When chalcopyrite BeSnP2 is calculated with r²SCAN, the calculated Eg^dir is 1.387 eV.

We ran GGA-PBEsol on Cd2HgZnSe4 (space group No. 160) (remark: doubtful: the gap is so narrow that the bands may be crossed or inverted) and found that its calculated Eg^dir is 0.034 eV.

When AgCuCdSiTe4 (space group No. 82) (+2% biaxial strain in the (110) plane, other dimensions held) is calculated with CAM-B3LYP+SOC, the calculated Eg^dir is 3.109 eV, the strain energy Es is 7.716 meV per atom and the ⟨σ∥⟩ (tension positive) is 1.941 GPa.

We ran HSE06 on Cd2Hg3S3Se2 (space group No. 44) and found that its calculated Eg^dir is 0.728 eV.

We ran HSE06 on AlInWO6 (space group No. 149) (+1% biaxial strain in the (10-10) plane) and found that its calculated Eg^dir is 3.884 eV.

We ran vdW-DF-cx+U on MgZnCuInS4 (space group I-4) (+4.5% shear strain between [001] and [110]) and found that its calculated Eg^dir is 1.512 eV.

We ran HSE06 on B2AsN (space group No. 115) (at 8 GPa) and found that its calculated Eg^dir is 0.861 eV.

We ran MGGAC on CdHg2Zn2Te5 (space group No. 160) and found that its calculated Eg^dir is 1.365 eV.

We ran HSE06 on Cs2Mg2PAs (space group P4mm) and found that its calculated Eg^dir is 1.987 eV.

When Si2CN4 (space group No. 41) is calculated with SCAN0, the calculated Eg^dir is 6.919 eV.

When Ga4BAs5 (space group No. 160) is calculated with r²SCAN, the calculated Eg^dir is 0.219 eV.

When LaLuY2O6 (space group No. 6) (+0.5% uniaxial strain along [100]) is calculated with DD-RSH-CAM, the calculated Eg^dir is 6.742 eV.

We ran GGA-PBEsol on Ga2AlP2N (space group Imm2) and found that its calculated Eg^dir is 0.521 eV.

We ran GGA-PBEsol on chalcostibite copper antimony disulfide (+1% uniaxial strain along [001], other dimensions held) and found that its calculated Eg^dir is 0.927 eV. Experiment gives unstrained CuSbS2 (Pnma) a smallest direct gap of 1.45 eV (powder, diffuse reflectance).

We ran GW (G0W0@PBE) on Tl2Ga2S3Te (space group No. 156) (at 1.5 GPa) and found that its calculated Eg^dir is 0.281 eV.

We ran AK13 on AlB2PAs2 (space group No. 44) (-2% uniaxial strain along [010]) and found that its calculated Eg^dir is 2.208 eV.

When strontium aluminate (SrAl2O4) (space group No. 62) (at 10 GPa) is calculated with HSE06, the calculated Eg^dir is 6.324 eV. Experiment gives SrAl2O4 (P21) at ambient pressure a band gap of 6.5 eV.

When YSH (space group No. 194) (+2% biaxial strain in the (11-20) plane, other dimensions held) is calculated with HSE06, the calculated Eg^dir is 2.902 eV, the strain energy Es is 8.420 meV per atom and the ⟨σ∥⟩ (tension positive) is 4.282 GPa.

We ran r2SCAN+D4+SOC on ordered AlP0.625Sb0.375 (space group No. 6) (+1.5% biaxial strain in the (010) plane) and found that its calculated Eg^dir is 0.805 eV.

When LuMgNO (space group No. 123) (+1% biaxial strain in the (110) plane) is calculated with HSE06, the calculated Eg^dir is 2.090 eV.

When chalcopyrite CdSnP2 (space group I-42d) (+6.75% shear strain between [001] and [100]) is calculated with rMGGAC, the calculated Eg^dir is 1.279 eV. Measurements on unstrained CdSnP2 (chalcopyrite, I-42d) find a band gap of 1.17 eV (298 K, direct).

When SnBrI3 (space group P21) (at 3 GPa) is calculated with LDA, the calculated Eg^dir is 1.221 eV.

We ran LDA on InHCl (space group No. 139) (at 4 GPa) and found that its calculated Eg^dir is 2.321 eV.

We ran HSE06 on Cd3Te2Cl2 (space group No. 199) (on the lattice of Hg3Te2Cl2) and found that its calculated Eg^dir is 2.404 eV.

When Be2Zn3CdSe2Te4 (space group C2) (+2% uniaxial strain along [100]) is calculated with HSE06, the calculated Eg^dir is 2.148 eV, the strain energy Es is 1.653 meV per atom and the longitudinal stress in uniaxial tension (+) or compression (−) is 1.055 GPa.

When In3AlP2As2 (space group P3m1) (-3% uniaxial strain along [1-100]) is calculated with MGGAC, the calculated Eg^dir is 1.532 eV.

We ran GAM on Cu2InGaS4 (space group No. 82) (+5.4% shear strain between [001] and [110]) and found that its calculated Eg^dir is 0.683 eV.

When Ag3AlGa2O6 (space group No. 12) is calculated with HSE06, the calculated Eg^dir is 2.472 eV.

When Al2B3P5 (space group No. 44) is calculated with r²SCAN, the calculated Eg^dir is 0.506 eV.

When lithium aluminum telluride (LiAlTe2) (space group No. 156) is calculated with HSE03, the calculated Eg^dir is 1.659 eV.

When KNaCa2F2Br4 (space group No. 38) is calculated with r²SCAN, the calculated Eg^dir is 5.223 eV.

We ran HSE06 on AgPbTeF (space group No. 129) (at 3 GPa) and found that its calculated Eg^dir is 2.231 eV.